{"formula": "MnCr₃V₃O₇(OH)₇", "sg": "P1", "xc": "r2SCAN+U+rVV10", "remark": "the magnetic order is undecided", "magnetic moment [μ_B/atom]": 0.68}
{"formula": "germanium monoxide", "sg": "P4/nmm", "xc": "HSE06 hybrid DFT", "theoretical band-gap energy [eV]": 1.75}
{"formula": "Cs₄MnSeCl₄", "sg": "P4̄m2", "xc": "r2SCAN+rVV10", "theoretical density [g cm⁻³]": 4.13, "decomposition energy (negative if stable) [meV per atom]": 80, "cohesive energy per atom [eV/atom]": 3.43}
{"formula": "LiMgTiRh", "sg": "F4̄3m", "xc": "the learned potential PET-MAD, at its own relaxed structure and not DFT's", "MLIP-relaxed volume [Å³ per atom]": 15.22, "MLFF-predicted E_form after MLFF relaxation [eV/atom]": -0.368, "formation energy with respect to competing phases, with relaxations and energies from the same ML interatomic potential [meV per atom]": 107}
{"formula": "lithium metagermanate", "sg": "C2/m", "xc": "r2SCAN0", "atomic volume [Å³ per atom]": 8.2, "measured": "Li2GeO3 (Cmc21): volume 10.66 Å³/atom (diffraction)"}
{"formula": "WSi", "sg": "I4₁/amd", "xc": "DFT (PBE)", "magnetic moment [μ_B/atom]": 0.00}
{"formula": "iron(II) oxide", "sg": "P4/nmm", "xc": "r2SCAN+rVV10", "magnetic moment [μ_B/atom]": 0.00}
{"formula": "CsMn₂F₆", "sg": "Fd3̄m", "xc": "a test of r2SCAN's magnetic order (no splitting calculated)", "average altermagnetic spin splitting (HSE06) [eV]": 0.000}
{"formula": "C3NBr", "sg": "P21/m", "xc": "r2SCAN+D4", "magnetic moment [μ_B/atom]": 0.00}
{"formula": "YbNi2P2", "sg": "I4/mmm", "xc": "r2SCAN meta-GGA", "theoretical density [g cm⁻³]": 8.54, "decomposition energy (negative if stable) [meV per atom]": -47, "cohesive energy per atom [eV/atom]": 4.66, "electronic density of states at the Fermi level N(E_F) [per eV per atom]": 0.54}
{"formula": "ordered HgBr₀.₅Cl₀.₅", "sg": "I4mm", "xc": "HSE06 hybrid DFT", "theoretical direct band gap [eV]": 3.81}
{"formula": "zirconium oxysulfide", "sg": "P3m1", "xc": "r2SCAN+D4", "atomic volume [Å³ per atom]": 17.2, "measured": "ZrOS (P213): volume 15.40 Å³/atom (diffraction)"}
{"formula": "Mn₂Rh₄PtAlB₂", "sg": "P4/mbm", "case": "substrate: TiN(001)", "xc": "r2SCAN meta-GGA", "strain ε at the optimal simple lattice match with TiN(001) [%]": 3.5, "MCIA on TiN(001) (mismatch ≤ 2%) [Å²]": 90}
{"formula": "Sr₂IrSi₃", "sg": "P6/mmm", "xc": "r2SCAN meta-GGA", "magnetic moment [μ_B/atom]": 0.00}
{"formula": "K₂Ag₂Cr₃O₁₁", "sg": "P1", "case": "non-spin-polarized", "xc": "r2SCAN+U", "atomic volume [Å³ per atom]": 16.4}
{"formula": "Mn₄BiSb₃", "sg": "Pmm2", "xc": "r2SCAN meta-GGA", "theoretical density [g cm⁻³]": 7.39, "decomposition energy (negative if stable) [meV per atom]": 3, "cohesive energy per atom [eV/atom]": 3.04, "electronic density of states at the Fermi level N(E_F) [per eV per atom]": 0.41}
{"formula": "LiCrTi₂O₆", "sg": "I4₁/amd", "xc": "r2SCAN meta-GGA", "theoretical density [g cm⁻³]": 4.04, "decomposition energy (negative if stable) [meV per atom]": 54, "cohesive energy per atom [eV/atom]": 6.07}
{"formula": "chromia", "sg": "Pbcn", "xc": "r2SCAN+U", "theoretical density [g cm⁻³]": 5.36, "decomposition energy (negative if stable) [meV per atom]": 50, "measured": "Cr2O3 (hexagonal, R-3c): density 5.22 g/cm³ (298 K)"}
{"formula": "Ba2Mn2As2O", "sg": "C2/m", "xc": "HSE06 hybrid DFT", "theoretical band-gap energy [eV]": 1.62}
{"formula": "Ba2PBr", "sg": "P63/mmc", "xc": "a fit to the RPA's screening (on r2SCAN's bands)", "screening wave vector [Å⁻¹]": 1.15}
{"formula": "Pt₄Sn", "sg": "Cmmm", "xc": "DFT (PBE)", "compression modulus [GPa]": 207}
{"formula": "ordered Cs₀.₅Rb₀.₅AuI₃", "sg": "Cm", "xc": "HSEsol", "magnetic moment [μ_B/atom]": 0.00}
{"formula": "EuCoO₃ perovskite", "xc": "r2SCAN meta-GGA", "magnetic moment [μ_B/atom]": 1.20}
{"formula": "PdGa₂S₄", "sg": "I4/m", "xc": "HSE06 hybrid DFT", "theoretical direct band gap [eV]": 2.93}